DFT results

NiRuP6 (C2/m)
functional: r2SCAN meta-GGA
theoretical E_gap: 0.00 eV

Co3Ir2Zn2Ga4 (P-3m1), (0001) surface, no spin
functional: GGA-PBEsol
work function φ: 4.44 eV

Zr3Ni2Si3 (Pnma)
functional: r2SCAN meta-GGA
magnetization M: 0.00 μB per atom

Ca2Th5N6Cl2F4 (R-3m)
functional: r2SCAN+rVV10
average volume per atom: 17.5 Å^3/atom

InSiO2(AsO4) (C2)
functional: HSE06 hybrid DFT
theoretical E_gap: 4.78 eV

Ge4SiS6 (Cc)
functional: r2SCAN+D4
formation enthalpy: -0.31 eV atom⁻¹

ordered PtSn0.5Si0.5 (P2_1/m)
functional: GGA-PBEsol
bulk elastic modulus: 138 GPa

GdSnI8O23Cl (P1)
functional: r2SCAN+rVV10
theoretical density: 5.05 g/cm^3
E_hull (compound itself excluded from the hull): 49 meV per atom
cohesive energy: 3.24 eV atom⁻¹

CuSiAsS (P3m1), (0001) face
functional: r2SCAN meta-GGA
remark: may be polar
surface energy: 0.52 J/m²

Ca5V3O13 (P63/m)
functional: HSE06 hybrid DFT
maximum magnetic moment on an individual atom: 0.89 μ_B
spontaneous magnetization: 0.00 T
energy by which FM order is favored over the best competing order: -13 meV per magnetic atom

Ba2TiO4 (P2_1/c)
functional: r2SCAN+rVV10
electron self-trapping energy: 0.62 eV
separation between the self-trapped electron level and the bottom of the conduction band: 1.89 eV
energy level below the CBM of an electron self-trapped on Ti: 1.89 eV

Hf4Ti2TlPbB10 (Pmn2_1)
functional: r2SCAN meta-GGA
shear modulus G: 137 GPa
Young's modulus (Y): 325 GPa

CsPaP2 (R-3m)
functional: r2SCAN+rVV10
formation enthalpy: -1.03 eV atom⁻¹

LaPt3Au2 (R3m)
functional: r2SCAN meta-GGA
shear modulus G: 55 GPa
Young's modulus (Y): 149 GPa

SnGe2S5 (R3m)
functional: r2SCAN+rVV10
theoretical Eg (direct): 1.68 eV

Zr3GeO8 (Fmm2)
functional: HSE06 hybrid DFT
theoretical E_gap: 5.35 eV

BaCaLaAlSe5 (Fmmm)
functional: r2SCANh
theoretical Eg (direct): 2.12 eV
theoretical Eg (with SOC): 2.12 eV
theoretical density: 5.08 g/cm^3
E_hull (compound itself excluded from the hull): 53 meV per atom

Ba5Sc2Nb14O23F2 (I4/mmm)
functional: r2SCAN meta-GGA
theoretical density: 6.46 g/cm^3
E_hull (compound itself excluded from the hull): 52 meV per atom
cohesive energy: 6.61 eV atom⁻¹
DOS at the Fermi level: 0.15 per eV per atom

Zr4Be2Al2C7 (P-3m1)
functional: r2SCAN meta-GGA
formation enthalpy: -0.40 eV atom⁻¹

Cs6W2O9 (Fm-3m)
functional: r2SCAN meta-GGA
magnetization M: 0.00 μB per atom

Cu6Te2Se (P-3m1), (0001) surface
functional: r2SCAN meta-GGA
work function φ: 4.05 eV

TaNi2Pt (Pmn21), (010) surface, no spin
functional: r2SCAN meta-GGA
surface energy: 2.20 J/m²

La4Ni14Br (Cmmm)
functional: r2SCAN meta-GGA
average volume per atom: 17.1 Å^3/atom

LiThBiTe (P-3m1)
functional: r2SCAN+D4
formation enthalpy: -0.96 eV atom⁻¹

PbLu15W7ReO48 (P1)
functional: r2SCANh
magnetization M: 0.00 μB per atom

C15 SrIr2
functional: r2SCAN meta-GGA
vF (rms): 3.92 10⁵ m/s
Drude plasma frequency for E ∥ a: 3.58 eV
b-axis plasma frequency: 3.58 eV
intraband plasma frequency for c-axis polarisation: 3.58 eV

Zn2BPN4 (I-4), (101) face
functional: r2SCAN meta-GGA
remark: may be polar
surface energy: 2.06 J/m²

tetragonal double perovskite Sr2GaSbO6
functional: HSEsol
average volume per atom: 11.8 Å^3/atom

Na2S2O7 (P-1)
functional: r2SCAN meta-GGA
magnetization M: 0.00 μB per atom

defect chalcopyrite CdAl2S4 (I-4)
functional: r2SCAN+rVV10
average volume per atom: 22.3 Å^3/atom
lab value: volume 22.82 Å³/atom (diffraction)

Lu3GeV7WO24 (P1)
functional: HSE06 hybrid DFT
theoretical E_gap: 2.56 eV

Co3NiGa2 (P4/mmm)
functional: r2SCAN meta-GGA
magnetization M: 0.88 μB per atom